crystal	space group	theory	remark	result	measured
Li₂LuScO₄	P2/c	DD-RSH-CAM with spin-orbit coupling	-	calculated band-gap energy 7.86 eV	-
calcium silicon nitride	P3₁21	r2SCANh	-	formation energy -1.45 eV atom⁻¹	-
ReSiB	Pnma	r²SCAN	-	atomic volume 11.3 Å^3/atom	-
LiLa(CN2)2	P21/m	r²SCAN	-	shear modulus 27.9 GPa; tensile modulus 75 GPa	-
GaOF	P4₁2₁2	r²SCAN	-	atomic volume 11.1 Å^3/atom	-
Tl2TcBr6	Fm-3m	r²SCAN	-	formation energy -0.84 eV atom⁻¹	-
Cs₂Cu₄ClF₁₁	Pnn2	a study of an altermagnet's splitting in HSE06 (with r2SCAN's k-mesh correction)	from a coarse k-mesh	average altermagnetic spin splitting (HSE06) 0.015 eV	-
KMoO₃	Pm-3m	r²SCAN	the magnetic order is undecided	net spin moment 0.03 μB/atom	-
LaMnSi2	Cmcm	r²SCAN	-	net spin moment 0.00 μB/atom	saturation moment per atom 0.45 μB (powder, 4.2 K, magnetisation extrapolated to infinite field)
Ti₂Mn₃Ge₃O	P6₃/mcm	r²SCAN	-	atomic volume 14.4 Å^3/atom	-
Cs₂TlTaS₄	Aem2	r2SCAN+rVV10	-	net spin moment 0.00 μB/atom	-
KCdAs	P-6m2	HSE06	-	calculated band-gap energy 0.32 eV	-